Computed values

## yttrium borate in R-3c, No. 167
r2SCAN meta-GGA results
theoretical density: 4.13 g/cm³
cohesion energy: 7.11 eV atom⁻¹

## MgCd2FeSn2O8 in P2221
r2SCAN+U results
shear modulus: 47 GPa
Young's modulus: 127 GPa

## CuAuCdO in P4/nmm
r2SCAN meta-GGA results
formation energy per atom: -0.64 eV atom⁻¹

## TiSnF6 in R-3
r2SCAN+U results
bulk elastic modulus: 10 GPa

## barium scandium indium nitride Ba$_{3}$ScInN$_{4}$ in C2/c, No. 15
r2SCAN+rVV10 results
volume: 23.5 A^3/atom

## yttrium nitride Y$_{3}$N in P6$_{3}$/mmc, No. 194
r2SCAN meta-GGA results
theoretical density: 4.88 g/cm³
cohesion energy: 5.19 eV atom⁻¹
N(E$_{F}$): 0.541 per eV per atom

## yttrium scandate in R3c, No. 161
diffusion Monte Carlo on cohesion (with LDA's fixed nodes, against r2SCAN) results
DMC correction to the cohesive energy: 0.03 eV atom⁻¹

## ZrO2 in C2/m, (001) surface
r2SCAN meta-GGA results
γ$_{surf}$: 0.78 J/m2
lab value: ZrO2 (monoclinic, P21/c): mean surface energy 3.4 J/m² (surface enthalpy, anhydrous surface, averaged over facets, calorimetry on nanoparticles)

## Y$_{5}$AsP$_{3}$ in R3m, No. 160
HSE06 hybrid DFT results
volume: 24.9 A^3/atom

## neodymium titanium vanadium oxide Nd$_{2}$TiVO$_{6}$ in P2$_{1}$/c, No. 14
HSE06 hybrid DFT results
remark: 4f levels left out
theoretical E$_{g}$: 1.82 eV

## Mg-Ta-Mn compound MgTa$_{2}$Mn in C2/m, No. 12
r2SCAN meta-GGA results
maximum local magnetic moment: 3.40 μ_B
μ_0M_s: 0.00 T
spin polarization ratio at the Fermi energy (absolute value): 0.00 %
energy by which FM order is favored over the best competing order: -177 meV per magnetic atom

## bismuth protactinium chloride BiPaCl$_{8}$ in Pnma, No. 62, (001) surface plane
r2SCAN+rVV10 results
γ$_{surf}$: 0.09 J/m2

## Ba-Hf-Al compound BaHfAl in Pmmm, No. 47
r2SCAN meta-GGA results
maximum local magnetic moment: 0.09 μ_B
μ_0M_s: 0.01 T
spin polarization ratio at the Fermi energy (absolute value): 8 %

## copper iridium oxide Cu$_{2}$IrO$_{4}$ in Imma, No. 74
r2SCAN meta-GGA results
maximum local magnetic moment: 0.44 μ_B
μ_0M_s: 0.12 T
spin polarization ratio at the Fermi energy (absolute value): 43 %

## Fe-Co-Ga compound FeCo$_{2}$Ga$_{4}$ in P4/mmm, No. 123, (100) surface plane
r2SCAN meta-GGA results
vacuum work function: 4.13 eV

## manganese rhodium silicide MnRhSi in Pnma, No. 62, (210) surface plane
r2SCAN meta-GGA results
γ$_{surf}$: 1.86 J/m2

## Mn$_{6}$Ta$_{3}$Ti$_{3}$Ge$_{5}$Si in Pm, No. 6
r2SCAN meta-GGA results
bulk elastic modulus: 144 GPa

## silver indium telluride in P-4m2, No. 115
r2SCAN meta-GGA results
volume: 34.0 A^3/atom
lab value: AgInTe2 (I-42d): volume 33.02 Å³/atom (diffraction)

## ZnScNb2N5 in Cm
r2SCAN meta-GGA results
total magnetic moment per atom: 0.00 μB/atom

## Bi2FeMoO7 in P41
r2SCAN+rVV10 results
theoretical density: 7.87 g/cm³
decomposition energy ΔE$_{d}$ (compound minus competing phases): 73 meV atom⁻¹
cohesion energy: 4.93 eV atom⁻¹

## ordered Sn$_{0.25}$Ge$_{0.75}$O$_{2}$ in Immm, No. 71
r2SCAN meta-GGA results
volume: 10.0 A^3/atom

## LaAl3Te6 in P-62m
r2SCAN+rVV10 results
theoretical density: 4.30 g/cm³
decomposition energy ΔE$_{d}$ (compound minus competing phases): 183 meV atom⁻¹
cohesion energy: 3.73 eV atom⁻¹

## Al7O2F17 in Cc
r2SCAN meta-GGA results
bulk elastic modulus: 45 GPa

## Ba-Cu-Ga compound Ba$_{3}$Cu$_{2}$Ga in C2/m, No. 12
r2SCAN meta-GGA results
formation energy per atom: -0.17 eV atom⁻¹

## V2Fe4BeSi in P4/mmm, (112) surface, no spin
DFT (PBEsol) results
γ$_{surf}$: 3.30 J/m2

## Y-Co-Zn compound YCoZn$_{4}$ in R3m, No. 160
r2SCAN meta-GGA results
shear modulus: 36.4 GPa
Young's modulus: 96.6 GPa

## aluminum chromium selenide AlCrSe$_{3}$ in C2/m, No. 12
the learned potential PET-OMATPES, at its own relaxed structure and not DFT's results
mean atomic volume of the MLFF-optimized structure: 24.64 A^3/atom
ML-potential energy of formation for structures optimised with the same potential: -0.950 eV atom⁻¹
MLIP energy above competing phases (MLIP-relaxed structures): 57 meV atom⁻¹

## gallium zirconium oxide GaZrO$_{4}$ in P2$_{1}$/c, No. 14
r2SCAN meta-GGA results
total magnetic moment per atom: 0.00 μB/atom

## yttrium aluminum boride YAlB$_{4}$ in P6/mmm, No. 191, (0001) surface plane
r2SCAN meta-GGA results
γ$_{surf}$: 2.31 J/m2

## Sr2Y2Al3TaO12 in P1
HSE06 hybrid DFT results
theoretical minimum direct energy gap: 5.44 eV
theoretical band gap in the presence of spin-orbit coupling: 5.36 eV

## lithium manganese fluoride LiMnF$_{3}$ in R3c, No. 161
r2SCAN+U with spin-orbit coupling results
canting angle of the magnetic moments: 0.19 deg
weak ferromagnetic component of the moment per magnetic ion: 0.017 μ_B

## vanadium ruthenium boride VRu$_{2}$B in Cmcm, No. 63
r2SCAN meta-GGA results
total magnetic moment per atom: 0.00 μB/atom